Computed values

r²SCAN gives Rb$_{2}$MoOCl$_{5}$ in I4mm ((110) plane strained biaxially by +2%) a unit-cell edge length a of 7.091 angstrom, a cell length c of 9.982 angstrom, a calculated density of 3.047 g cm⁻³, an average nearest-neighbor distance of 2.505 angstrom, a shortest Rb–neighbor distance in the first coordination shell of 3.501 angstrom and a distance from rubidium to the furthest atom in its first coordination sphere of 3.598 angstrom. HSE06+D3 gives ordered Ga<sub>0.75</sub>Al<sub>0.25</sub>Se<sub>0.625</sub>S<sub>0.375</sub> in P3m1 (-1.5% (0001) biaxial strain) a unit-cell edge length a of 3.632 angstrom, a cell length c of 32.74 angstrom, a calculated density of 4.278 g cm⁻³, an average nearest-neighbor distance of 2.389 angstrom, a shortest Ga–neighbor distance in the first coordination shell of 2.347 angstrom and a distance from gallium to the furthest atom in its first coordination sphere of 2.504 angstrom. r²SCAN gives InSc4N5 in I4/m (-0.75% biaxial strain in the (001) plane) a unit-cell edge length a of 7.134 angstrom, a cell length c of 4.559 angstrom, a calculated density of 5.221 g cm⁻³, an average nearest-neighbor distance of 2.204 angstrom, a shortest In–neighbor distance in the first coordination shell of 2.279 angstrom and a distance from indium to the furthest atom in its first coordination sphere of 2.325 angstrom. In the lab, Cu2GeSe3 (Cc) shows a = 6.77, b = 11.862, c = 6.771 Å (single crystal, 293 K, single-crystal X-ray diffraction, on the paper's own axes). In the lab, unstrained Cu2GeSe3 (Imm2) shows a density of 5.57 g/cm³. GGA-PBEsol gives Cu<sub>2</sub>GeSe<sub>3</sub> in Cc (ε_[100] = +1%, uniaxial) a unit-cell edge length a of 6.825 angstrom, a lattice parameter b of 11.72 angstrom, a cell length c of 6.814 angstrom, a calculated density of 5.657 g cm⁻³, an average nearest-neighbor distance of 2.379 angstrom and a shortest Se–neighbor distance in the first coordination shell of 2.373 angstrom. r²SCAN predicts that ordered CdGe<sub>0.5</sub>Si<sub>0.5</sub>N<sub>2</sub> in I-42m has a unit-cell edge length a of 4.386 angstrom, a cell length c of 10.34 angstrom, a calculated density of 6.368 g cm⁻³, an average nearest-neighbor distance of 1.902 angstrom, a shortest N–neighbor distance in the first coordination shell of 1.769 angstrom and a distance from nitrogen to the furthest atom in its first coordination sphere of 1.893 angstrom. HSE predicts that ordered Hg<sub>0.25</sub>Cd<sub>0.75</sub>S in R3m has a unit-cell edge length a of 4.175 angstrom, a cell length c of 40.86 angstrom, a calculated density of 5.381 g cm⁻³ and an average nearest-neighbor distance of 2.554 angstrom. r²SCAN predicts that WMo5N3 in P3m1 (+1% biaxial strain in the (0001) plane) has a unit-cell edge length a of 2.908 angstrom, a cell length c of 14.89 angstrom, a calculated density of 10.75 g cm⁻³, an average nearest-neighbor distance of 2.152 angstrom, a shortest N–neighbor distance in the first coordination shell of 2.147 angstrom and a distance from nitrogen to the furthest atom in its first coordination sphere of 2.170 angstrom. r²SCAN+D3(BJ) predicts that BiPOS2 in P4/nmm (at 1 GPa) has a unit-cell edge length a of 3.713 angstrom, a cell length c of 12.88 angstrom, a calculated density of 5.987 g cm⁻³, an average nearest-neighbor distance of 2.267 angstrom, a shortest S–neighbor distance in the first coordination shell of 2.064 angstrom and a distance from sulfur to the furthest atom in its first coordination sphere of 2.635 angstrom.